Computed values

When neutral Te on the S site (Te_S) (next to 4 Cd) in Cd3S2Te4Zn3 (P3m1, No. 156) (36-atom supercell, elemental reference states) is calculated with PET-OMAD-S (machine-learned potential), the E_form is 0.50 eV. We ran MACE-MPA-0 (machine-learned potential) on an Al dopant on a Si site (Al_Si) (site 2 of 2) in GeO8Si3 (P-4, No. 81) (1/6 substitution) and found that its energy of substitution is 1.58 eV. When a neutral O monovacancy (V_O) (3-fold site) in Li2O5Si2 (Ccc2, No. 37) (36-atom supercell, elemental reference states) is calculated with DFT-PBEsol, the E_form is 5.72 eV. When a freestanding sheet of Hf2S6Zr is calculated with DFT-PBE, the lattice constant a is 3.662 Å, the b-axis lattice constant is 19.02 Å and the out-of-plane distance between the outermost atoms is 2.897 Å. When a Sc dopant on a Hf site (Sc_Hf) in a sheet of HfTaTe4 (Sc doping level: 25%) is calculated with DFT-PBE, the work function φ is 4.55 eV. When a neutral O monovacancy (V_O) (5-fold site) in Ba2O6PbSn (C2/m, No. 12) (30-atom supercell) is calculated with DFT-PBE, the avg. 1NN radial relaxation around the defect (+ outward, − inward) is -0.005 Å and the maximum atomic displacement in the host lattice is 0.266 Å. When an As dopant on a Te site (As_Te) in alpha-GaGeTe (As doping level: 25%) is calculated with PBE+D3(BJ), the calculated E_gap (HOMO-LUMO) is 0.000 eV. When 2H-GaP is calculated with HSE06+D3(BJ), the calculated electronic band gap is 2.08 eV. Experiment gives GaP (wurtzite, P63mc) a band gap of 2.13 eV (nanostructure, 4 K). We ran DFT-PBEsol on the (100) facet of zircon-type LaO4V (11.3 Å thick film) and found that its EA is 4.20 eV. When a freestanding sheet of S3TeWZr is calculated with DFT-PBEsol, the lattice constant a is 3.389 Å, the b-axis lattice constant is 5.963 Å, the mean NN distance is 2.490 Å, the out-of-plane distance between the outermost atoms is 3.535 Å and the Te–neighbour distance averaged over the 3 closest atoms is 2.798 Å. When neutral W on the vanadium site (W_V) (site 1 of 2) in NbO8V2W (Cmm2, No. 35) (24-atom supercell) is calculated with DFT-PBE, the average DOS within approximately ±0.4 eV of the Fermi level is 0.387 states/eV per atom, the spin polarisation of the electronic states near the Fermi level is 8.59 %, the net spin magnetic moment per cell is 4.09 μ_B and the maximum atom-resolved spin moment is 1.543 μ_B. We ran PBE+D3 on the (001) facet of α-O2Te (9.3 Å thick film) (remark: doubtful: it includes the strain energy of another functional's geometry) and found that its E_surf is 0.68 J/m². We ran DFT-PBEsol on a Ge dopant on an Al site (Ge_Al) (8-fold site) in Al4MnNi3 (P4/mmm, No. 123) (Ge doping level: 25%) and found that its lattice constant a is 2.853 Å, its lattice parameter c is 11.88 Å, its ⟨d⟩ from the doped site to its 8 NNs is 2.486 Å and its lattice volume change on a per-atom basis is 1.241 %. When Na substituting for Li (site 1 of 2) in Li2TaNbO6 (R3) (1 in 8) is calculated with DFT-PBE, the lattice constant a is 5.244 Å, the lattice parameter c is 13.95 Å, the ⟨d⟩ from the doped site to its 6 NNs is 2.338 Å and the lattice volume change on a per-atom basis is 2.079 %. We ran DFT-PBEsol on SnS2 (Fd-3m) and found that its lattice constant a is 10.34 Å, its D_calc is 4.390 g cm⁻³, its mean NN distance is 2.570 Å and its shortest interatomic distance is 2.570 Å. As measured, SnS2 (P-3m1) has a density of 4.5 g/cm³ (288 to 298 K). We ran PW91 on anatase TiO2 (I41/amd) and found that its volume per atom is 11.7 A^3/atom. When it is measured, the volume is 11.36 Å³/atom (diffraction).